Computed values

Sr2Pd3PtSi4 [P-4m2] was studied in r2SCAN, where its calculated Eg equals 0.0 eV.
Within HSE06, Pa2O4Se [R-3m] is found to have a calculated Eg of 1.7 eV.
Within HSE06, tetragonal RhRb4O4 [No. 87] is found to have a calculated Eg of 2.7 eV.
Within HSE06, Ba2ScInO6 [Fm-3m] is found to have a calculated Eg of 0.0 eV.
Experimentally, Ti3O5 (C2/m) has a band gap of 0.3 eV (single crystal, 295 K, onset of optical conductivity from polarized reflectivity). Within HSE06, γ-Ti3O5 [No. 15] is found to have a calculated Eg of 0.8 eV.
Within r2SCAN+U, triclinic KCoCO7P [No. 2] is found to have a calculated Eg of 1.3 eV.
tetragonal GaBiO3 [No. 99] was studied in HSE06, where its calculated Eg equals 3.0 eV.
trigonal Ni2CdRb3F9 [No. 164] was studied in HSE06, where its calculated Eg equals 6.0 eV.
Li6IrO6 [R-3] was studied in HSE06, where its calculated Eg equals 2.3 eV.
Within HSE06, HoOF [R-3m] (remark: 4f levels left out) is found to have a calculated Eg of 6.8 eV.
Within GW (G0W0 from r2SCAN), tetragonal SnZn2SiN4 [No. 82] is found to have a calculated Eg of 3.0 eV.
Within r2SCAN+rVV10, Sr6In2NF [Fm-3m] is found to have a calculated Eg of 0.0 eV.